Calculated properties

At the GW (G0W0 from r2SCAN) level, scandium tantalate (P2$_1$/c) (start: r²SCAN) shows a computed energy band gap of 5.94 eV. At the r2SCAN level, interstitial Fe in Mo$_2$GaC MAX phase (P6$_3$/mmc) (remark: with the framework broken) shows a binding energy of an extra iron atom to the host lattice of -1.40 eV. At the HSE06 level, Cu$_2$BeCl$_4$ (I-42m) shows a computed energy band gap of 4.05 eV. According to G0W0 with spin-orbit coupling, BiGeTe$_3$ (P-31m) has a computed energy band gap of 0.36 eV. At the band alignment in G0W0 (on r2SCAN's bands) level, the (0001) surface of BaSb2B2O7 (R32) shows a quasiparticle ionisation energy (IE) from G_0W_0 of 7.54 eV, a G0W0 electron affinity of 3.08 eV, an E$_{CBM}$ − E(H⁺/H₂) at pH 7 (G0W0, vacuum energy scale) of 0.94 eV, a G0W0 driving force for oxygen evolution at pH 7 of 2.28 eV and a lesser of the water reduction and oxidation margins at pH 7 from G_0W_0 band edges of the most stable face of 0.94 eV. According to r2SCAN, Sr2Ti6O13 (C2/m) has a max. atomic moment of 0.26 μB, a μ_0M_s of 0.00 T and a ferromagnetic stabilization energy relative to the lowest competing magnetic order of -21 meV per magnetic atom. At the r2SCAN+rVV10 level, the (101) surface of MnP-type PtGe (Pnma) shows a surface energy per unit area of 1.43 J/m^2. At the r2SCAN level, the (010) surface of Sr2LuRuO6 (P21/c) shows a surface energy per unit area of 1.40 J/m^2. According to r2SCAN+rVV10, the (100) surface of Th3TlC (Pm-3m) has a surface energy per unit area of 1.28 J/m^2. At the r2SCAN+U level, Rh2O3(II)-type ferric oxide (Pbcn) shows an atomic volume of 9.9 Å³ per atom. When Fe2O3 (R-3c) is measured, the volume is 10.06 Å³/atom (diffraction). According to r2SCAN+rVV10, the (110) surface plane of Ba$_4$GeP$_4$ (P-43n) has a surface energy per unit area of 0.95 J/m^2. At the r2SCAN level, Hf$_4$BN$_3$ (C2/m) shows a G of 179 GPa and a Young's modulus (Y) of 433 GPa. At the r2SCAN, against HSE06's band edges level, interstitial Sn in Ca$_2$Ge$_7$O$_{16}$ (P-4b2) shows a donor level below the CBM of 0.95 eV and a deepest defect level measured from the nearest band edge of 2.00 eV. According to HSE06, Ba$_2$WO$_5$ (Pnma) has a computed energy band gap of 4.27 eV. When Ba2WO5 (Pnma) is measured, the band gap is 3.9 eV (powder, UV-vis diffuse reflectance). At the HSE06 without dispersion (on r2SCAN+rVV10's structures) level, CdI2-type manganese(II) iodide (scheme: MBD-FI, parts: layers) shows an E$_{exf}$ (HSE06, no dispersion) of -1.3 meV Å⁻². According to r2SCAN, interstitial Au in IrN2 (P21/c) has a lattice volume expansion due to a single gold interstitial of 27.2 Å³ and a ΔM$_{tot}$ of the cell on adding one Au atom of 0.85 μB. According to G0W0 with spin-orbit coupling, Sr$_2$Sn (Pnma) has a computed energy band gap of 0.67 eV. According to r2SCAN, the (103) surface of ThCu2Ge2 (I4/mmm) has a vacuum work function of 3.80 eV. At the r2SCAN+D4 level, BiSb$_2$Se$_2$ (C2/m) shows a heat of formation of -0.17 eV/atom. According to HSE06, sodium tetratellurite (P-1) has a computed direct gap E$_g$^dir of 4.38 eV and a computed E$_g$^SOC of 4.20 eV. At the r2SCAN level, SrWN$_3$ (P1) shows a heat of formation of -0.82 eV/atom. According to r2SCAN+rVV10, the (100) surface plane of V$_3$Si$_2$O$_8$ (P2$_1$/c) has a surface energy per unit area of 1.05 J/m^2. At the r2SCAN level, the (001) surface plane of Sc$_4$ZrN$_5$ (I4/m) shows a vacuum work function of 2.35 eV. According to PBEsol, the (103) surface plane of BeGa$_2$S$_4$ (I-42m) has an IP of 6.67 eV.